Computed values

We ran HSE06 on Mo2Sn3Ge [Fmm2] (same cell size and shape as Mo2Sn3Pb) (remark: without LO-TO splitting) and found that its highest-frequency Γ mode without LO–TO splitting is 219 cm^-1. When InGaO3 [Pcca] (same cell size and shape as BiGaO3) is calculated with PBEsol (remark: without LO-TO splitting), the highest-frequency Γ mode without LO–TO splitting is 648 cm^-1. When WMnAl [I4mm] is calculated with LAK, the V/N is 13.7 Å³/atom. When Mg2ScPd3 [P4/mmm] is calculated with r2SCAN, the V/N is 16.5 Å³/atom. When AgAlSiS4 [I-4] is calculated with DSH, the calculated direct band gap is 4.718 eV. We ran PBEsol+D3 on LaGeN2F [Cmcm] and found that its V/N is 15.1 Å³/atom. When YPdAu4 [R3m] is calculated with r2SCAN+SOC (remark: doubtful: the average over energy may be far from the value at the Fermi level itself, and can even change the other way), the density of electronic states g(E) within roughly 0.2 eV on either side of the Fermi level is 0.477 states/eV per atom. When La7In [Fm-3m] (uniaxial strain ε = +3% along [110]) is calculated with HISS, the V/N is 36.6 Å³/atom. When Sb3GaS4Te2 [Cm] is calculated with LDA, the calculated band-gap energy is 0.52 eV. We ran PET-OMat-S (machine-learned potential) on ZrNbW2N4 [Pmm2] and found that its V/N is 10.8 Å³/atom. We ran HSEsol on CsRbLi2Te2 [P4mm] and found that its calculated direct band gap is 3.095 eV. In the lab, InN (zincblende, F-43m) at ambient pressure shows a band gap of 0.61 eV (direct). When zinc-blende InN (2.5 GPa) is calculated with vdW-DF3-opt2, the calculated band-gap energy is 0.00 eV. When W2CuRh [Pmm2] is calculated with r2SCAN+SOC, the ΔHf is 0.12 eV/atom. We ran HSE06 on HfZrV2Si2 [I4mm] (same cell size and shape as HfZrNb2Si2) and found that its lowest q = 0 optical phonon frequency ν_opt (minus sign if imaginary) is 113.5 cm^-1. When CsAuO2 [Cmcm] is calculated with PBEsol, the mean clamped-ion dielectric constant is 3.542 and the isotropically averaged refractive index n(λ → ∞) is 1.882. We ran PET-MAD-S 1.6 (machine-learned potential) on Mg3BN3 [P4/mmm] (16 GPa) and found that its lowest q = 0 optical phonon frequency ν_opt (minus sign if imaginary) is 150.4 cm^-1. When Cu10InSn [C2/m] is calculated with HSE12s+SOC, the density of electronic states g(E) within roughly 0.4 eV on either side of the Fermi level is 0.210 states/eV per atom. When LaInS2 [R-3m] is calculated with LDA, the V/N is 26.8 Å³/atom. When In3Ga3Sb2P4 [Cm] (biaxially strained by -0.8% in the (001) plane) is calculated with r2SCAN, the V/N is 25.3 Å³/atom. When Sr2HfSe4 [Pbam] is calculated with PBEsol, the electron band mass is 0.46 m0. When TaMoSiC3 [P3m1] is calculated with HSE06, the V/N is 12.3 Å³/atom. When Mg2NiCu3 [R-3m] is calculated with HSE06, the density of electronic states g(E) within roughly 0.2 eV on either side of the Fermi level is 0.238 states/eV per atom, the GH is 45.21 GPa, the aggregate Young's modulus Y (VRH) is 117.3 GPa, the elastic stiffness coefficient c11 is 159.9 GPa, the elastic stiffness coefficient c12 is 66.17 GPa and the elastic stiffness coefficient c13 is 61.47 GPa. When Ba2HfOS3 [Immm] is calculated with MS-PBEl, the V/N is 24.5 Å³/atom. When TaRh2Al3 [P4mm] is calculated with PBEsol, the bulk modulus is 180 GPa. We ran HSEsol on Sc2HfPt2 [P-3m1] and found that its density of electronic states g(E) within roughly 0.2 eV on either side of the Fermi level is 0.311 states/eV per atom. When K2TaSBr5 [I4mm] is calculated with TASK (remark: doubtful), the orientationally averaged effective hole mass (harmonic average) is 1.348 m0. As measured, unstrained MnCo2Si (L2_1 full Heusler, Fm-3m) has a saturation moment per atom of 1.268 μB (4 K, neutron diffraction). When Heusler MnCo2Si [Fm-3m] (biaxially strained by -1% in the (001) plane) is calculated with LDA, the net magnetic moment μ is 1.25 μB/atom. In the lab, unstrained Cu2SiS3 (Cc) shows a band gap of 2.56 eV (powder). We ran HSE06 on Cu2SiS3 [Cmc2_1] (biaxially strained by -1% in the (001) plane) and found that its calculated band-gap energy is 2.42 eV. When Ta3Sn [Cmcm] is calculated with PET-OMat-S (machine-learned potential) (remark: without LO-TO splitting), the highest-frequency Γ mode without LO–TO splitting is 196 cm^-1. When CaTiCu2Ge [I-4m2] is calculated with PBEsol, the ΔHf is -0.25 eV/atom. When KRhSe2 [R3m] (biaxially strained by -1.5% in the (0001) plane) is calculated with HSE06, the ε⊥ (normal to the (0001) plane) is 1.200 %. When Ba3Se2Te [P-3m1] is calculated with PET-OMat-S+D3(BJ) (machine-learned potential), the GH is 20.10 GPa, the aggregate Young's modulus Y (VRH) is 50.73 GPa, the elastic stiffness coefficient c11 is 60.51 GPa, the elastic stiffness coefficient c12 is 19.10 GPa, the elastic stiffness coefficient c13 is 26.89 GPa and the elastic stiffness coefficient c33 is 52.82 GPa.